Computed values

| Formula | Symmetry | Case | measured | Theory | Remark | Result |
|---|---|---|---|---|---|---|
| Pt6Ge3Si | Amm2 | - | - | PET-OMat-S (machine-learned potential) | without LO-TO splitting | maximum zone-center phonon frequency (no LO-TO splitting) 326 cm-1 |
| NbTaLi2O6 | Pmm2 | fluorine-on-oxygen substitution (next to 1 Nb), 1 in 18 | - | GGA-PBEsol | - | energy of substitution -0.53 eV |
| IrZrSi | - | thin film exposing the (100) face, about 13 Å thick | - | MS-B86bl | - | DOS within ~0.2 eV of EF 0.636 states/eV per atom |
| Ga7PSb6 | P1 | neutral vacant antimony site (site 1 of 6), 28-atom cell, from the pure elements | - | r²SCAN | - | E_f 3.12 eV |
| gamma′-trinickel aluminide | - | cobalt-on-aluminum substitution, 1 in 8 | - | r²SCAN | - | energy of substitution 1.81 eV |
| C3NH5Br | - | sheet | - | sX-LDA | - | IP 7.54 eV |
| MoHfTi2C4(010) surface | C2/m | 4.6 Å film | - | r2SCAN+SOC | - | DOS within ~0.2 eV of EF 0.430 states/eV per atom |
| GaPt2La | Pnma | aluminum-on-platinum substitution (5-fold site), 1 in 16 | - | BEEF-vdW | doubtful: it includes the strain energy of another functional's geometry | energy of substitution 0.98 eV |
| LaOAt | - | 2D sheet | - | GGA-PBEsol | - | conduction band minimum below the vacuum level 2.93 eV |
| Cu2CaSr2 | P4/mbm | neutral vacant calcium site, 30-atom cell | - | GGA-PBEsol | - | DOS within ~0.4 eV of EF 0.634 states/eV per atom |
| VGe3O8 | Immm | - | - | r²SCAN | doubtful | harmonic mean of the directional hole effective masses 2.784 m_0 |
| Pb2MgS2Se | I4/mmm | neutral vacant magnesium site, 30-atom cell, from the pure elements | - | GGA-PBEsol | - | E_f 3.61 eV |
| RaMg2S3 | Immm | (010) surface, 10.4 Å film | - | HLE16 | - | conduction band minimum below the vacuum level 2.38 eV |
| Ti4Hf3C2N5 | R3m | - | - | MS1 | - | DOS within ~0.4 eV of EF 0.320 states/eV per atom |
| Ba2Si3Ge | Imm2 | - | - | SOGGA | - | DOS within ~0.4 eV of EF 0.518 states/eV per atom; mixing energy relative to BaSi2 and BaGe2 in the P6/mmm structure 14.58 meV per atom |
| Zr3ScY2N6(010) surface | C2/m | 14.7 Å film | - | r²SCAN | - | E_surf 2.51 J m⁻² |
| La5Ag4Al | P4/mmm | - | - | GGA-PBEsol | - | formation enthalpy -0.25 eV per atom |
| InTiHf2C | P4/mmm | neutral antisite titanium on the indium sublattice, 30-atom cell, from the pure elements | - | r²SCAN | - | E_f 0.76 eV |
| In3Ir | Cmcm | - | In3Ir (P42/mnm): band gap 0 eV (metallic, no gap) | GGA-PBEsol | - | computed band gap 0.00 eV |
| La12Y3In | P4/mmm | neutral In interstitial, 32-atom cell | - | r²SCAN | - | DOS within ~0.4 eV of EF 1.247 states/eV per atom |
| RuLaSbO6 | P312 | - | - | GGA-PBEsol | - | lowest optical phonon frequency at Γ (imaginary shown as negative) 120.4 cm-1 |
| PdTa3(100) surface | Cmmm | 3.4 Å film | - | HSE | doubtful: it includes the strain energy of another functional's geometry | E_surf 2.69 J m⁻² |
| NiAl2O4 | Fd-3m | Co substituting for Ni, 25% Co | - | GGA-PBEsol | - | spin polarization ratio near the Fermi energy -99.94 %; total spin magnetic moment of the cell 9 μ_B; highest spin moment of any atom 2.477 μ_B |
| Pd3Fe(100) surface | I4/mmm | 3.8 Å film | - | HSE | - | DOS within ~0.2 eV of EF 0.343 states/eV per atom; spin polarization ratio near the Fermi energy -33.82 %; highest spin moment of any atom 3.791 μ_B |
| RhPd3Y2Ge4 | C222 | indium-on-palladium substitution (4-fold site), 1 in 9 | - | GGA-PBEsol | doubtful: it relaxed to a cell whose proportions differ from the given one's by over 8% | DOS within ~0.4 eV of EF 0.498 states/eV per atom |
| Fe2Co2Pt | R3m | neutral Fe vacancy (next to 6 Co and 6 Fe), 35-atom cell, from the pure elements | - | GGA-PBEsol | - | E_f 1.97 eV |
| YIn7 | Fm-3m | - | - | LDA | - | DOS within ~0.4 eV of EF 0.489 states/eV per atom |
| HfRuSi | Pnma | (010) surface, 6.1 Å film | - | r2SCAN+SOC | - | computed band gap 0.00 eV |
| NiRh2MgN | P4/mmm | - | - | PBEsol+DMFT | - | largest screened d-shell local moment in the paramagnetic phase 0.132 μ_B; maximum instantaneous local moment of a d shell 1.197 μ_B |
| PtIr6Fe | P4/mmm | neutral vacant iron site, 32-atom cell, from the pure elements | - | GGA-PBEsol | - | E_f 2.47 eV |
| CdCu2SiS4(100) surface | I-42m | 10.8 Å film | - | r2SCAN+SOC | - | conduction band minimum below the vacuum level 4.97 eV |
| Ni4Pd5(010) surface | Immm | 8.0 Å film | - | r²SCAN | - | DOS within ~0.2 eV of EF 0.709 states/eV per atom; spin polarization ratio near the Fermi energy -63.79 %; highest spin moment of any atom 1.177 μ_B |